Computed values

Compound	Space group	Case	Theory	Remark	Result	measured
Bi3SbTe6	Cm	-	HSE06@PBE	-	calculated smallest direct gap 0.431 eV	-
MgAg	R-3m, rhombohedral	-	LDA	-	density of states within about 0.2 eV of the Fermi level 0.316 states/eV per atom	-
Sc2TaNbN4	P3m1, trigonal	+1.2% (11-20) biaxial strain	PBE	-	lattice constant a 3.110 Å; lattice constant c 21.50 Å; density 7.813 g/cm³; mean distance to the nearest neighbour 2.213 Å; shortest distance from Sc to its first shell of neighbours 2.199 Å; longest distance from Sc to its first shell of neighbours 2.288 Å	-
Ta3WC4	P2/m	-	PET-MAD-S 1.6 (machine-learned potential)	-	energy relative to the C2/m order with 42% unlike pairs 1.422 meV/atom	-
Ga8P3As2Sb3	Pm, monoclinic	ε_biax = +2.4% in the (100) plane, all other strains zero	LDA	-	energy relative to the unstrained cell 13.38 meV/atom; mean in-plane stress, positive in tension 3.588 GPa	-
ordered Sn0.5Ge0.5Se2	P-3m1, trigonal	-	HSE06	-	calculated smallest direct gap 1.038 eV	-
BaCaFeNbO6	F-43m	-	PBE	not the ground state; doubtful: the gap is so narrow that the bands may be crossed or inverted	calculated band gap 0.04 eV	-
ordered Zr0.5Ti0.5Cl4	P2, monoclinic	+1.5% (001) biaxial strain	PBE+D3(BJ)	doubtful	hole mass (harmonic mean over directions) 2.046 m_e	-
cryolite-type Na3LuF6	-	-	PBEsol	-	electron effective mass 0.55 m_e	-
Ga6P3As2Sb	Cm	+2% biaxial strain in the (010) plane	PBEsol	-	energy relative to the unstrained cell 8.116 meV/atom; mean in-plane stress, positive in tension 2.929 GPa	-
Sr2SnTiO6	Fm-3m, cubic	-	LDA	-	calculated smallest direct gap 3.106 eV	-
Zn6SeS2Te3	P31m	-	Stillinger-Weber (force field)	-	elastic constant C44 28.21 GPa; Poisson's ratio (Hill average) 0.326; longitudinal speed of sound in a polycrystal 5.151 km/s; transverse speed of sound in a polycrystal 2.619 km/s; elastic Debye temperature 299.9 K	-
Bi2Se3O10	C2/c, monoclinic	-3.6% (001) biaxial strain	PBE	-	longest distance from Bi to its first shell of neighbours 2.293 Å; strain normal to the (001) plane 1.352 %	-
ordered Mg0.5Zn0.5Se	Cm, monoclinic	-	PBEsol	-	volume 24.2 Å³/atom	-
CoNiCuSn	P21/m, monoclinic	+0.75% [001] uniaxial strain	PBE	-	magnetic moment 0.32 μB/atom	-
PbO	Pmn21, orthorhombic	-0.8% (010) biaxial strain	GLLB-SC	-	calculated band gap 3.33 eV	unstrained PbO (litharge (α, tetragonal), P4/nmm): band gap 1.9 eV
Ca2AuGe	Amm2, orthorhombic	-	PET-OMat-S (machine-learned potential)	-	lowest optical phonon at the zone centre (negative if imaginary) 76.93 cm⁻¹	-
HfSSe	P3m1	-	GW (G₀W₀@PBE)	-	calculated smallest direct gap 2.566 eV	-
Ga2AlAs3	P3m1	-1.5% biaxial strain in the (0001) plane	GFN1-xTB (tight binding)	-	lowest optical phonon at the zone centre (negative if imaginary) 41.35 cm⁻¹	-
Ba2TiRuO6	Fm-3m	-	LDA	-	density of states at the Fermi level 0.387 states/eV per atom; spin polarisation near the Fermi level -29.46 %; largest spin moment on one atom 1.212 μB	-
WO3	Pm-3m	on the lattice of ReO3	PBE	-	calculated smallest direct gap 1.724 eV	unstrained WO3 (P21/c): smallest direct gap 3.5 eV (direct optical gap, photoelectrochemical)
Mo2SSe2Te	P21/m	+2.4% biaxial strain in the (001) plane	vdW-DF-cx	-	electron effective mass 0.71 m_e	-
zinc-blende GaAs	-	-	GFN1-xTB (tight binding)	-	shear modulus (Hill average) 29.63 GPa; Young's modulus (Hill average) 75.55 GPa; elastic constant C11 83.75 GPa; elastic constant C12 42.11 GPa; elastic constant C44 37.53 GPa; Poisson's ratio (Hill average) 0.275	shear modulus 46.6 GPa, Young's modulus 120 GPa (zincblende), C11 118.1 GPa, C12 53.8 GPa (cubic, single crystal), C44 59.4 GPa (at room temperature, on a single crystal), Poisson's ratio 0.24
Ba2ZrTiO6	Fm-3m	-1% uniaxial strain along [111]	r2SCAN	-	lattice constant a 8.182 Å; density 6.183 g/cm³; mean distance to the nearest neighbour 2.176 Å; shortest distance from Zr to its first shell of neighbours 2.104 Å; longest distance from Zr to its first shell of neighbours 2.104 Å; mean transverse strain 0.243 %	-
Ga4SbP3As2	Cm	-	HSE06@PBE	-	calculated band gap 0.58 eV	-
MgO	Fm-3m, cubic	at 20 GPa	HSE06	-	calculated smallest direct gap 7.621 eV	MgO (Fm-3m) at ambient pressure: band gap 7.8 eV (direct)
β-Ca3Al2N4	-	-2% [001] uniaxial strain	PET-OMat-S (machine-learned potential)	-	volume 13.4 Å³/atom	unstrained Ca3Al2N4 (C2/c): volume 13.42 Å³/atom (293 K, diffraction)
PtFeBO4	Pnma, orthorhombic	-	r2SCAN	-	magnetic moment 0.00 μB/atom	-
ordered WSe1.75Te0.25	P3m1, trigonal	ε_biax = +3% in the (0001) plane, all other strains zero	PBE+D3(BJ)	-	hole mass (harmonic mean over directions) 0.938 m_e; energy relative to the unstrained cell 24.20 meV/atom; mean in-plane stress, positive in tension 6.041 GPa	-
InAlB2N4	Pm, monoclinic	+1% (010) biaxial strain	r2SCAN	-	volume 10.4 Å³/atom	-
TiPtSi	F-43m, cubic	-	PBE	without LO-TO splitting	highest zone-center phonon 282 cm-1	-
ordered HgS0.5Se0.5	P-4m2, tetragonal	-	PW91	-	volume 28.8 Å³/atom	-